When AlB5N6 (P3m1, #156) is calculated with r2SCAN+D3(BJ), the volume is 10.3 Å³/atom.
We ran PET-OMat-S (machine-learned potential) on Ti2SnO6 (C2, #5) (+1% biaxial strain in the (001) plane) and found that its volume is 20.4 Å³/atom.
We ran LAK on fluorite-type platinum dialuminide (Fm-3m, #225) and found that its volume is 17.3 Å³/atom. In experiments on it, the volume is 17.20 Å³/atom (diffraction).
When 33R-carborundum (R3m, #160) is calculated with PET-OMat-S (machine-learned potential), the volume is 10.5 Å³/atom. In experiments on SiC (P3m1), the volume is 10.33 Å³/atom (diffraction).
When hcp cadmium metal (-1.5% biaxial strain in the (10-10) plane) is calculated with DFT (PBEsol), the volume is 20.7 Å³/atom. When unstrained Cd (P63/mmc) is measured, the volume is 21.59 Å³/atom (diffraction).
We ran DFT-LDA on 2H-elemental silver and found that its volume is 16.0 Å³/atom. As measured, Ag (P63/mmc) has a volume of 17.81 Å³/atom (diffraction).
We ran DFT (r2SCAN) on PbGeSTe (R3m, #160) and found that its volume is 27.8 Å³/atom.
We ran PET-OMat-S (machine-learned potential) on Fe3Co2Ni (P-3m1, #164) (+1.5% biaxial strain in the (0001) plane) and found that its volume is 11.7 Å³/atom.
We ran PET-OMat-S (machine-learned potential) on rock-salt GeS (Fm-3m) and found that its volume is 20.1 Å³/atom. As measured, GeS (Pnma) has a volume of 20.48 Å³/atom (diffraction).
When W2Nb (I4/mmm, #139) is calculated with rSCAN, the volume is 16.4 Å³/atom.
When Sn2GeSi (Pm) is calculated with GFN1-xTB (tight binding), the volume is 27.8 Å³/atom.
We ran PET-OMat-S (machine-learned potential) on Ba2ZrTiO6 (Fm-3m, #225) (-2% biaxial strain in the (001) plane) and found that its volume is 13.7 Å³/atom.
We ran DFT (PBE) on InGaPSb (P3m1, #156) (-2% biaxial strain in the (0001) plane) and found that its volume is 27.5 Å³/atom.
We ran DFT (PBEsol) on HfTi2SiO8 (Pmmm, #47) (at 7.5 GPa) and found that its volume is 10.0 Å³/atom.
When iron(II) chloride (R-3m, #166) is calculated with DFT-LDA, the volume is 18.7 Å³/atom. Measurements on FeCl2 (R-3m) find a volume of 21.91 Å³/atom (diffraction).
We ran PET-OMat-S (machine-learned potential) on SnGeO4 (P21/c) (-1% biaxial strain in the (001) plane) and found that its volume is 11.0 Å³/atom.
When CrTaO4 (I41md) (+2% biaxial strain in the (001) plane) is calculated with DFT (PBEsol), the volume is 11.0 Å³/atom.
When AlGa3AsP3 (R3m, #160) is calculated with GFN1-xTB (tight binding), the volume is 22.4 Å³/atom.
We ran DFT (PBE) on TmMn2Si (P63/mmc, #194) and found that its volume is 15.4 Å³/atom.
We ran r2SCAN+rVV10 on ScPb2TaO6 (Amm2) (-0.5% uniaxial strain along [001]) and found that its volume is 13.6 Å³/atom.
When CuVS2 (P-3m1, #164) is calculated with MACE-MPA-0 (machine-learned potential) (remark: not the ground state), the volume is 14.5 Å³/atom.
We ran PET-OMAD-S (machine-learned potential) on SiPd (F-43m, #216) and found that its volume is 19.5 Å³/atom. Experiment gives SiPd (Pnma) a volume of 14.51 Å³/atom (diffraction).
When Ir2GeSi2 (I4/mmm, #139) (+1.5% biaxial strain in the (001) plane) is calculated with DFT (r2SCAN), the volume is 16.3 Å³/atom.
When SrPbRu2O6 (I-42m, #121) is calculated with SevenNet-l3i5 (machine-learned potential), the volume is 12.6 Å³/atom.